Calculations on TaYO₄ [Cmc2₁, orthorhombic] with OFR2 yield a calculated energy gap of 3.67 eV. Measurements on TaYO4 (phase not stated) find an optical gap of 5.0 eV (luminescence excitation spectrum). With mBJ, we obtain for delafossite AlCuO₂ [R3̄m, rhombohedral] (+0.5% isotropic strain within the (101̄0) plane) a calculated energy gap of 2.11 eV. With DFT (LDA), we obtain for Zr3FeO [Pm-3m] (on the lattice of Zr3TiO) a calculated energy gap of 0.00 eV. With HSE12s, we obtain for GeSi₇C₂ [R3m, rhombohedral] (under 2 GPa) a calculated energy gap of 0.00 eV. Calculations on Zn₃S₂Te [Imm2, orthorhombic] with HISS yield a calculated energy gap of 2.59 eV. Calculations on GePtO₄ [I4₁md, tetragonal] with DFT (LDA) yield a calculated energy gap of 0.84 eV. With HISS, we obtain for GaIr₃Lu₂ [R3̄m, rhombohedral] a calculated energy gap of 0.00 eV. With hybrid DFT (HSE06), we obtain for SnTi₂ [I4/mmm, tetragonal] (in the Hf₂Sn lattice) a calculated energy gap of 0.00 eV. With DFT (LDA), we obtain for K2CaPbO4 [P2/m] a calculated energy gap of 1.26 eV. Calculations on Ga₅P₂AsSb₂ [R3m, rhombohedral] with r2SCANh yield a calculated energy gap of 0.41 eV. Calculations on Pd₂V [Immm, orthorhombic] (-2.4% [001] uniaxial strain) with mBEEF yield a calculated energy gap of 0.00 eV. Calculations on Sn₇C [Amm2, orthorhombic] with HISS yield a calculated energy gap of 0.00 eV. Calculations on TaCo2As2 [P-3m1] (on the lattice of TaCo2P2) with hybrid DFT (HSE06) yield a calculated energy gap of 0.00 eV. With HISS, we obtain for AlGe₂Sb [I4̄2d, tetragonal] (+0.8% isotropic strain within the (001) plane) a calculated energy gap of 1.01 eV. Calculations on PtN2 [Pa-3] (+2.4% biaxial strain in the (001) plane) with GW (G0W0@r2SCAN) yield a calculated energy gap of 1.62 eV. Calculations on SbSeBr [Cmc21] with rVV10 yield a calculated energy gap of 0.79 eV. When SbSeBr (Pnma) is measured, the band gap is 1.92 eV (single crystal, photoconductivity spectrum). Calculations on Pb₂Si₃Ge₃ [Cm, monoclinic] with DFT (r2SCAN) yield a calculated energy gap of 0.00 eV. Calculations on GaZnNO [Pca2₁, orthorhombic] with hybrid DFT (HSE06) yield a calculated energy gap of 2.64 eV. With hybrid DFT (HSE06), we obtain for Zn₃S₂Se [Cmc2₁, orthorhombic] a calculated energy gap of 3.00 eV. With r2SCAN+SOC, we obtain for PbThRb₂S₄ [P2/m, monoclinic] a calculated energy gap of 2.23 eV. With hybrid DFT (HSE06), we obtain for RhNb₃ [Pm3̄n, cubic] (+0.75% isotropic strain within the (001) plane) a calculated energy gap of 0.00 eV. When unstrained RhNb3 (Pm-3n) is measured, the band gap is 0 eV (a metal, no gap). Calculations on Ti₂NbTaC₂ [P3m1, trigonal] (in the TaNbMo₂C₂ lattice) with hybrid DFT (HSE06) yield a calculated energy gap of 0.00 eV. Calculations on cubic perovskite YbCsCl₃ [Pm3̄m, cubic] with hybrid DFT (HSE06) yield a calculated energy gap of 3.17 eV. Calculations on HfCrAs₂ [P3̄m1, trigonal] (-1% isotropic strain within the (0001) plane) with HSEsol yield a calculated energy gap of 0.00 eV. Calculations on ZnCaF₄ [I4₁/a, tetragonal] with hybrid DFT (HSE06) yield a calculated energy gap of 7.76 eV. With HSE12s, we obtain for Al₃PSb₂ [I4̄m2, tetragonal] (under 6 GPa) a calculated energy gap of 1.39 eV. With hybrid DFT (HSE06), we obtain for NiPdGe [P4/nmm, tetragonal] (+1% [110] uniaxial strain) a calculated energy gap of 0.00 eV. With DD-RSH-CAM, we obtain for IrNaAg₂H₆ [Fm3̄m, cubic] a calculated energy gap of 4.71 eV. With HSE12s, we obtain for Ga₃PtLa [I4mm, tetragonal] a calculated energy gap of 0.00 eV. With QSGW, we obtain for 1T-HfS₂ (-3% [112̄0] uniaxial strain) a calculated energy gap of 1.99 eV. When unstrained HfS2 (1T layered, P-3m1) is measured, the band gap is 2.0 eV. With hybrid DFT (HSE06), we obtain for KLuSe2 [P-3m1] (-2% biaxial strain in the (10-10) plane) a calculated energy gap of 2.79 eV. With HISS, we obtain for Sc₄Gd [I4/mmm, tetragonal] a calculated energy gap of 0.00 eV.